{"formula": "yttrium aluminum chromium nitride Y6AlCr2N3", "sg": "#12", "xc": "PBEsol+DMFT", "remark": "not the ground state", "maximum PM-phase persistent d-shell moment [μB]": 4.624, "maximum short-time (τ = 0) d-shell moment [μB]": 4.673}
{"formula": "tin germanide SnGe9", "sg": "#8", "xc": "MACE-MPA-0 (machine-learned potential)", "arithmetic mean of the Voigt and Reuss shear moduli [GPa]": 34.94, "VRH Young's modulus [GPa]": 89.35, "Voigt-Reuss-Hill Poisson ratio ν_VRH": 0.279, "empirically predicted hardness HV [GPa]": 5.276, "speed of sound (longitudinal, polycrystalline) [km/s]": 4.656, "vt (polycrystal) [km/s]": 2.579}
{"formula": "hafnium zirconium oxide Hf3ZrO8", "sg": "#6", "xc": "PBEsol", "speed of sound (longitudinal, polycrystalline) [km/s]": 6.063, "vt (polycrystal) [km/s]": 3.121, "ΘD (elastic) [K]": 485.8}
{"formula": "cesium magnesium beryllium iodide CsMgBeI5", "sg": "#1", "xc": "HSE06", "remark": "without LO-TO splitting", "ω_max(Γ) [cm⁻¹]": 485}
{"formula": "BeGePAs", "sg": "#24", "case": "on the lattice of BeSnPAs", "xc": "r2SCAN", "mean nearest-neighbour (NN) spacing [angstrom]": 2.343, "mean distance between the germanium site and the 4 closest atoms [angstrom]": 2.462}
{"formula": "As2OSeS", "sg": "#1", "xc": "r²SCAN+D3(BJ)", "cell volume per atom [Å^3/atom]": 21.6}
{"formula": "indium gallium phosphide InGaP2", "sg": "#115", "case": "4 + 4 superlattice", "xc": "PBEsol", "mean phonon thermal conductivity κph at a temperature of 300 K [W/(m K)]": 25.85, "basal-plane (⊥ c) lattice thermal conductivity at T = 300 K [W/(m K)]": 29.64, "lattice thermal conductivity in the c direction at 300 K [W/(m K)]": 18.26, "average κL at 300 K (isotopically pure) [W/(m K)]": 26.47}
{"formula": "magnesium aluminum gallium oxide Mg2AlGa3O8", "sg": "#166", "xc": "HSE06", "ω_max(Γ) of the simulation cell [cm⁻¹]": 723.2, "mixing energy relative to MgAl2O4 and MgGa2O4 in the Fd-3m structure [meV/atom]": 5.463}
{"formula": "body-centered cubic Mo", "case": "+1.6% biaxial strain in the (111) plane", "lab value": "unstrained Mo (Im-3m): band gap = 0 eV (a metal, no gap)", "xc": "LDA", "calculated band gap [eV]": 0.00}
{"formula": "TiAs2O6Cl2", "sg": "#147", "xc": "rVV10", "ω_max(Γ) of the simulation cell [cm⁻¹]": 869.8}
{"formula": "Mn3Sn2Al", "sg": "Cmmm", "xc": "r²SCAN+rVV10", "remark": "not the ground state", "cell volume per atom [Å^3/atom]": 17.0}
{"formula": "lead oxide PbO", "sg": "#62", "case": "-3% biaxial strain in the (100) plane", "lab value": "unstrained PbO (phase not stated): band gap = 2.8 eV", "xc": "HSE06", "calculated band gap [eV]": 2.40}
{"formula": "TaSnSSe3", "sg": "#156", "case": "+1.5% shear strain between [11-20] and [1-100]", "xc": "r²SCAN+D3(BJ)", "remark": "without LO-TO splitting", "ω_max(Γ) [cm⁻¹]": 328}
{"formula": "Mo3Ni2", "sg": "C2/m", "xc": "EAM (force field)", "lowest ω_opt(Γ) (< 0 if imaginary) [cm⁻¹]": 94.16}
{"formula": "BaCoF6", "sg": "R-3m", "xc": "r²SCAN+rVV10", "formation energy [eV/atom]": -2.85}
{"formula": "Ga4AlP4As", "sg": "#119", "xc": "r²SCAN+rVV10", "calculated band gap [eV]": 1.67}
{"formula": "K3H2F", "sg": "#164", "xc": "r2SCAN", "length of lattice vector a [angstrom]": 3.904, "c [angstrom]": 9.564, "ρ [g/cm³]": 1.819, "mean nearest-neighbour (NN) spacing [angstrom]": 2.745, "K–neighbour distance averaged over the 6 closest atoms [angstrom]": 2.762}
{"formula": "In3Sn2", "sg": "P-3m1", "xc": "MACE-MPA-0 (machine-learned potential)", "lowest ω_opt(Γ) (< 0 if imaginary) [cm⁻¹]": 42.47}
{"formula": "InGaN2", "sg": "R3m", "case": "at 16 GPa", "lab value": "In0.5Ga0.5N (alloy, wurtzite, P63mc): band gap = 1.75 eV (film, 295 K, optical absorption)", "xc": "TASK", "calculated direct gap Eg,dir [eV]": 1.278}
{"formula": "In6PSb5", "sg": "C222", "xc": "PET-MAD-S 1.6 (machine-learned potential)", "cell volume per atom [Å^3/atom]": 33.2}
{"formula": "In4NAs3", "sg": "#38", "case": "-2.25% biaxial strain in the (001) plane", "xc": "r2SCAN", "lowest ω_opt(Γ) (< 0 if imaginary) [cm⁻¹]": 36.52}
{"formula": "RbMg4PAs2", "sg": "#123", "xc": "r2SCAN", "remark": "without LO-TO splitting", "ω_max(Γ) [cm⁻¹]": 327}
{"formula": "Mg2SnGeN4", "sg": "Pmn21", "xc": "r2SCAN", "length of lattice vector a [angstrom]": 6.532, "unit-cell parameter b [angstrom]": 5.856, "c [angstrom]": 5.329, "ρ [g/cm³]": 4.822, "mean nearest-neighbour (NN) spacing [angstrom]": 1.939, "minimum first-shell coordination distance d_min of Ge [angstrom]": 1.860}
{"formula": "Si7Ge9", "sg": "P3m1", "case": "+0.8% uniaxial strain along [0001]", "xc": "PBEsol", "remark": "without LO-TO splitting", "ω_max(Γ) [cm⁻¹]": 476}
{"formula": "PtNi3", "sg": "R-3m", "xc": "vdW-DF2", "density of states within about 0.2 eV of the Fermi energy [states/eV per atom]": 1.695, "⟨vF⟩ [10⁵ m/s]": 2.472, "spin polarization around the Fermi energy [%]": -75.78, "highest spin moment of any atom [μB]": 0.706}
{"formula": "Ru2Al7 intermetallic", "sg": "#162", "xc": "PBEsol", "remark": "doubtful", "phonon-induced electrical resistivity parallel to the basal plane at 300 K [μΩ cm]": 30.41, "electron-phonon coupling strength λ": 0.791}
{"formula": "zinc-blende CaTe", "case": "at 1.5 GPa", "xc": "PET-OMat-S+D3(BJ) (machine-learned potential)", "enthalpy relative to the NiAs-type phase [meV/atom]": 416.2}
{"formula": "sodium lithium silver iodide NaLi2AgI4", "sg": "#121", "case": "-4.5% uniaxial strain along [110], other dimensions held", "xc": "r2SCAN", "mean nearest-neighbour (NN) spacing [angstrom]": 2.784, "minimum first-shell coordination distance d_min of Na [angstrom]": 2.986, "maximum distance from Na to its first-shell neighbors [angstrom]": 2.993}
{"formula": "CdHgSeTe", "sg": "#6", "case": "+0.8% uniaxial strain along [001]", "xc": "sX-LDA", "calculated band gap [eV]": 0.31}
{"formula": "rubidium beryllium fluoride RbBe2F5", "sg": "#5", "lab value": "RbBe2F5 (P1): volume = 14.31 Å³/atom (diffraction)", "xc": "PET-OMAD-S (machine-learned potential)", "cell volume per atom [Å^3/atom]": 14.5}
{"formula": "Si3GeS4Se4", "sg": "Imm2", "xc": "r²SCAN+D3(BJ)", "formation energy [eV/atom]": -0.58}
{"formula": "MgPbSSe", "sg": "#123", "xc": "PET-MAD-S 1.6 (machine-learned potential)", "elastic tensor component C44 [GPa]": 25.06, "Voigt-Reuss-Hill Poisson ratio ν_VRH": 0.268, "speed of sound (longitudinal, polycrystalline) [km/s]": 4.226, "vt (polycrystal) [km/s]": 2.380, "ΘD (elastic) [K]": 271.9}